| Crystal | Space group | System | Method | Result | experiment |
|---|---|---|---|---|---|
| I6 Sn1 Tl1 Y1 | P312 | - | HSE06 | theoretical E$_{g}$^dir 3.527 eV; directional harmonic mean hole mass ⟨1/m$_{h}$*⟩⁻¹ 2.648 m0 | - |
| Ca1 Mg1 O2 | Pmmn | +2.4% biaxial strain in the (001) plane, other dimensions held | r2SCAN | theoretical E$_{g}$^dir 4.715 eV | - |
| ordered PbS$_{0.6}$Se$_{0.4}$ | R-3m | -1.5% uniaxial strain along [0001] | HSE06 | theoretical E$_{g}$^dir 0.765 eV; strain energy E$_{s}$ 1.062 meV atom⁻¹; uniaxial stress (tension positive) -0.805 GPa | - |
| Sr4As2ClBr | P2/m | +2% biaxial strain in the (100) plane | r2SCAN | theoretical E$_{g}$^dir 1.780 eV | - |
| ordered BaHf$_{0.5}$Zr$_{0.5}$O$_{3}$ | P4/mmm | -2.4% biaxial strain in the (001) plane | r2SCAN | theoretical E$_{g}$^dir 3.922 eV | - |
| ordered Cd$_{0.2}$Zn$_{0.8}$O | R3m | - | HSE06 | theoretical E$_{g}$^dir 1.681 eV | - |
| chalcopyrite ZnGeAs$_{2}$ | - | - | GW (G₀W₀@r2SCAN) | theoretical E$_{g}$^dir 1.162 eV | band gap 1.15 eV (chalcopyrite, 300 K) |
| Ba1 Ca1 Cs2 Se4 Zn1 | Cm | +3% biaxial strain in the (010) plane | HSE06 | theoretical E$_{g}$^dir 2.505 eV | - |
| Ag1 As1 Ca1 O4 | I-4 | - | B1WC | theoretical E$_{g}$^dir 3.572 eV | - |
| chalcopyrite ZnGeP$_{2}$ | - | +1.2% biaxial strain in the (001) plane | r2SCAN | theoretical E$_{g}$^dir 1.488 eV | unstrained ZnGeP2 (I-42d): smallest direct gap 2.39 eV (300 K, reflectance spectra) |
| Cd1 K1 Na1 S2 | P2/c | - | LMBJ | theoretical E$_{g}$^dir 4.233 eV | - |
| Al2 B1 Ga3 P6 | P3m1 | on the lattice of Ga3Al2BAs6 | HSE06 | theoretical E$_{g}$^dir 1.229 eV | - |
| Au1 C1 N1 O1 | P2$_{1}$/m | on the lattice of AgNCO | LDA | theoretical E$_{g}$^dir 2.701 eV | - |
| AuCuCl6 | R-3 | - | LAK | theoretical E$_{g}$^dir 0.240 eV | - |
| O6 Ra2 Te1 Zn1 | Fm-3m | - | HSE06 | theoretical E$_{g}$^dir 2.381 eV; polycrystalline shear modulus in the Voigt-Reuss-Hill approximation 38.15 GPa; polycrystalline Young's modulus (Hill) 103.7 GPa; elastic stiffness constant C$_{11}$ 133.2 GPa; elastic stiffness constant C$_{12}$ 116.6 GPa; elastic stiffness constant C$_{44}$ 91.15 GPa | - |
| K3La3S3Te2Se | Cm | - | HSE06 | theoretical E$_{g}$^dir 3.003 eV | - |
| GaAlSSe2 | Cc | -4.5% biaxial strain in the (001) plane | HSE06 | theoretical E$_{g}$^dir 3.192 eV; strain energy E$_{s}$ 28.32 meV atom⁻¹; mean biaxial stress (tension positive) -4.709 GPa | - |
| In3 N7 Sc4 | R3m | -3% uniaxial strain along [0001] | HSE06 | theoretical E$_{g}$^dir 2.605 eV | - |
| Ir1 Sn1 Te1 | P2$_{1}$/c | -4.5% biaxial strain in the (001) plane, other dimensions held | HSE06 | theoretical E$_{g}$^dir 1.105 eV | - |
| Be1 Li1 O4 V1 | I-4 | - | HISS+SOC | theoretical E$_{g}$^dir 6.130 eV | - |
| O4 Sn3 | P2$_{1}$/c | - | HSE06 | theoretical E$_{g}$^dir 2.761 eV | - |
| cubic perovskite CsMgCl$_{3}$ | - | - | DD-RSH-CAM | theoretical E$_{g}$^dir 7.483 eV | CsMgCl3 (P63/mmc): band gap 8.5 eV |
| ordered CdS$_{0.2}$Te$_{0.8}$ | R3m | - | GW (G₀W₀@r2SCAN) | theoretical E$_{g}$^dir 1.201 eV | - |
| Ge4 Pb1 S2 Sn1 Te4 | Cm | -1.5% biaxial strain in the (001) plane | r2SCAN | theoretical E$_{g}$^dir 0.750 eV | - |